Calculated properties

Calculations on AlCu (space group P4/nmm, #129) with SevenNet-0 (machine-learned potential) yield a volume per atom of 13.5 Å³ per atom. As measured, AlCu (C2/m) has a volume of 14.03 Å³/atom (diffraction). Calculations on diamond (carbon) with DFT (LDA) yield a volume per atom of 5.5 Å³ per atom. In experiments on C (Fd-3m), the volume is 5.67 Å³/atom (293 K, diffraction). Calculations on CoNi$_3$Si$_8$ (space group Pm-3m, #221) (+0.8% biaxial strain parallel to (110)) with DFT-PBEsol yield a theoretical energy band gap of 0.00 eV. Calculations on TiMo$_3$ (space group Cmmm, #65) with DFT-PBE yield an electronic density of states near the Fermi level (within about 0.2 eV) of 0.903 states/eV per atom, a ⟨v$_F$⟩ of 4.269 10⁵ m/s, a modulus of rigidity (Hill average) of 87.99 GPa, an E$_{VRH}$ of 232.0 GPa, a Drude ħω_p (rms average over x, y and z) of 6.434 eV and a ρ × λ (directional average) of 7.001 10⁻¹⁶ Ω m².